DFT results

Pb$_3$SnSe$_2$Te$_2$ (P4/mmm, tetragonal), +1.5% uniaxial strain along [110] by DFT (r2SCAN) => average volume per atom 32 Å³ per atom
ZnCd$_3$Te$_4$ (Pm$\bar{3}$m, cubic) by hybrid DFT (HSE06) => average volume per atom 27 Å³ per atom
Zr$_2$AuNiCu$_2$In$_2$ (P$\bar{4}$m2, tetragonal) by DFT (PBEsol) => average volume per atom 17 Å³ per atom
NbCr3Al2C2 (P3m1) by DFT (PBEsol) => average volume per atom 12 Å³ per atom
AlBiSe (Cmc21) by DFT (PBEsol) => average volume per atom 29 Å³ per atom
CuO (R3m) by rSCAN => average volume per atom 11 Å³ per atom; vs experiment: CuO (C2/c): volume = 10.13 Å³/atom (diffraction)
ZnIn$_2$Se$_4$ (R3m, rhombohedral), +3% biaxial strain in the (0001) plane by SevenNet-0+D3(BJ) (machine-learned potential) => average volume per atom 27 Å³ per atom; vs experiment: unstrained ZnIn2Se4 (I-4): volume = 26.60 Å³/atom (diffraction)
WAs (P4/nmm, tetragonal) by rVV10 => average volume per atom 17 Å³ per atom
InAl$_5$P$_2$As$_4$ (P3m1, trigonal), at 0.5 GPa by DFT (PBEsol) => average volume per atom 23 Å³ per atom
YCoZn4 (F-43m), at 10 GPa by optPBE-vdW => average volume per atom 15 Å³ per atom
cubic antiperovskite Sr$_3$SiO (Pm$\bar{3}$m, cubic) by MACE-MPA-0 (machine-learned potential) => average volume per atom 26 Å³ per atom; vs experiment: Sr3SiO (Pnma): volume = 25.54 Å³/atom (diffraction)
TeO$_2$Br$_2$ (P4/mmm, tetragonal) by rev-vdW-DF2 => average volume per atom 25 Å³ per atom
TiFe$_2$Sn (P4/mmm, tetragonal) by DFT (r2SCAN) => average volume per atom 14 Å³ per atom; vs experiment: TiFe2Sn (Fm-3m): volume = 13.96 Å³/atom (diffraction)
Zn$_2$Hf$_7$O$_{16}$ (R$\bar{3}$, rhombohedral) by DFT (r2SCAN) => average volume per atom 12 Å³ per atom
ScMgAg$_2$Au$_3$ (C2, monoclinic) by hybrid DFT (HSE06) => average volume per atom 19 Å³ per atom
Sn$_3$Mg$_2$SeTe$_4$ (R3m, rhombohedral) by DFT (PBEsol) => average volume per atom 28 Å³ per atom
W$_3$Nb$_3$Pt$_2$ (Pmm2, orthorhombic) by DFT-LDA => average volume per atom 16 Å³ per atom
In$_6$N$_3$As$_2$Sb (Cm, monoclinic) by DFT (PBEsol) => average volume per atom 22 Å³ per atom
SrGa$_2$AsPO$_7$ (R3, rhombohedral) by SevenNet-0+D3(BJ) (machine-learned potential) => average volume per atom 16 Å³ per atom
Al$_2$NP (Pmn2$_1$, orthorhombic) by WC => average volume per atom 15 Å³ per atom
Cu$_4$CdSn (C2/m, monoclinic) by PET-MAD-S 1.6 (machine-learned potential) => average volume per atom 15 Å³ per atom
Zn5CdSiO8 (Immm) by hybrid DFT (HSE06) => average volume per atom 11 Å³ per atom
HCl (I4mm, tetragonal), at 1.5 GPa by r²SCAN+rVV10 => average volume per atom 16 Å³ per atom; vs experiment: HCl (Cmc21) at ambient pressure: volume = 19.77 Å³/atom (diffraction)
MoV$_2$N (P4/nmm, tetragonal) by r²SCAN+SOC => average volume per atom 12 Å³ per atom
Sn$_4$PbAs$_2$ (P1, triclinic) by PET-OMat-S (machine-learned potential) => average volume per atom 32 Å³ per atom
Fr$_3$RbCu$_4$ (Pmmm, orthorhombic), +0.5% biaxial strain in the (001) plane by r²SCAN+rVV10+SOC => average volume per atom 38 Å³ per atom
TaWMo2S8 (Cm), -1.2% biaxial strain in the (100) plane by rev-vdW-DF2 => average volume per atom 18 Å³ per atom
Sr$_4$TiCoO$_8$ (Cmmm, orthorhombic), at 12 GPa by DFT (PBEsol) => average volume per atom 12 Å³ per atom
RuIn$_3$ (P4$_2$/mnm, tetragonal), -0.75% biaxial strain in the (110) plane by DFT (r2SCAN) => average volume per atom 22 Å³ per atom
Al3NbMo4 (P4/mmm) by DFT (PBEsol) => average volume per atom 15 Å³ per atom
β-SnSe (Cmcm) by r²SCAN+rVV10 => average volume per atom 27 Å³ per atom; vs experiment: SnSe (Fm-3m): volume = 27.27 Å³/atom (diffraction)
SnMo$_3$Se$_2$Te$_6$ (P3m1, trigonal) by rev-vdW-DF2 => average volume per atom 26 Å³ per atom